Q: What does DFT-r2SCAN give for hexagonal ReB₂ (P = 2 GPa)?
A: The mean atomic volume is 9.1 Å^3/atom.
Experimentally, ReB2 (P63/mmc) at ambient pressure has a volume of 9.08 Å³/atom (diffraction).

Task: estimate the SevenNet-0 (machine-learned potential) result for Ag2SnCl6 in Fm-3m.
Answer: mean atomic volume 26.4 Å^3/atom

Task: estimate the HSE06@PBE result for Nowotny–Juza MgLiAs (+1.5% strain applied along the [001] axis).
Answer: calculated minimum vertical band gap 2.272 eV

Task: estimate the DFT-PBEsol result for MoPtNiAl3 in Amm2 (+2.4% uniaxial strain along [100], other dimensions held).
Answer: density of states within about 0.2 eV of the Fermi energy 0.636 states/eV per atom, E(ε) − E(0) 5.046 meV atom⁻¹ and σ_uniaxial (tensile > 0) 5.233 GPa

Task: estimate the PBE+U result for CoBiO₃ in Pnma.
Answer: lattice parameter a 5.691 Å, lattice parameter b 7.921 Å and unit-cell edge length c 5.354 Å

Task: estimate the PBE+D3 result for ordered GaTe₀.₂₅Se₀.₇₅ in P3m1.
Answer: me* 0.09 m_0

Q: What does WC give for TiO₂ in P4₂/nmc (in the HfO₂ lattice)?
A: The hole effective mass mh* harmonically averaged over directions is 1.201 m_0.
When unstrained TiO2 (anatase, I41/amd) is measured, the hole mass is 0.8 m_e.

Task: estimate the PET-OMat-S (machine-learned potential) result for ordered Zr₀.₂₅Ti₀.₇₅Si₀.₇₅Ge₀.₂₅ in Pm (-4.5% biaxial strain parallel to (001)).
Answer: E(ε) − E(0) 52.73 meV atom⁻¹ and mean biaxial stress (tension positive) -12.02 GPa

Task: estimate the DFT-PBE result for OsNbLi₂O₆ in R3.
Answer: lattice parameter a 5.168 Å, unit-cell edge length c 13.72 Å, ρ_calc 6.169 g cm⁻³ and mean nearest-neighbour (NN) spacing 1.973 Å

Q: What does DFT-r2SCAN give for ordered Sc₀.₅In₀.₅N in P3m1 (-0.75% biaxial strain parallel to (0001))?
A: The E(ε) − E(0) is 1.260 meV atom⁻¹ and the mean biaxial stress (tension positive) is -1.685 GPa.

Task: estimate the DFT-PBEsol result for L21 ZnNi₂Ge.
Answer: B0 175 GPa

Task: estimate the DFT-PBE result for ZnYbS₂ in R-3m (P = 6 GPa) (remark: 4f levels left out).
Answer: calculated minimum vertical band gap 2.816 eV

Q: What does B3LYP give for HfNiF₆ in Fm-3m?
A: The net magnetic moment μ is 0.25 Bohr magnetons per atom.

Task: estimate the DFT-PBEsol result for Fe₃MnLa₄Si₄ in P-4m2 (+4.5% biaxial strain parallel to (110)).
Answer: lattice parameter a 4.124 Å, unit-cell edge length c 14.66 Å, ρ_calc 5.941 g cm⁻³, mean nearest-neighbour (NN) spacing 2.567 Å, shortest Fe nearest-neighbour distance 2.332 Å and longest Fe bond length in the first coordination shell 2.348 Å

Q: What does DFT (LDA) give for MoNbS₂Se₂ in P3m1 (-1.2% biaxial strain parallel to (0001))?
A: The calculated Eg is 0.00 eV.

Q: What does DFT-PBE give for Mn₃Cu₉Sm₂P₇ in Pm?
A: The enthalpy of formation is -0.45 eV per atom.